Simulation summary

At the HSE06 hybrid DFT level, Li4ErY3Se8 in R-3m (remark: 4f levels left out) shows a calculated VBM–CBM gap of 2.4 eV.
At the HSE06 hybrid DFT level, ScRb2Si4O10F in I4/m, #87 shows a calculated VBM–CBM gap of 6.6 eV.
At the HSE06 hybrid DFT level, yttrium(III) hydride in Fm-3m, #225 shows a calculated VBM–CBM gap of 0.0 eV. In the lab, YH3 (P-3c1) shows a band gap of 2.45 eV.
At the r2SCAN meta-GGA level, Cu2Ir3Mg3B in P-62m, #189 shows a calculated VBM–CBM gap of 0.0 eV.
At the HSE06 hybrid DFT level, rhombohedral AgBiSe2 in R-3m shows a calculated VBM–CBM gap of 0.7 eV. As measured, AgBiSe2 (P-3m1) has a band gap of 0.6 eV (at an unstated temperature).
According to HSE06 hybrid DFT, CuGeIrS4 in Imma has a calculated VBM–CBM gap of 1.4 eV.
According to HSE06 hybrid DFT, Np2YNa3S6 in C2/m, #12 has a calculated VBM–CBM gap of 1.5 eV.
At the HSE06 hybrid DFT level, Mn3MgCuO8 in C2/m, #12 shows a calculated VBM–CBM gap of 2.0 eV.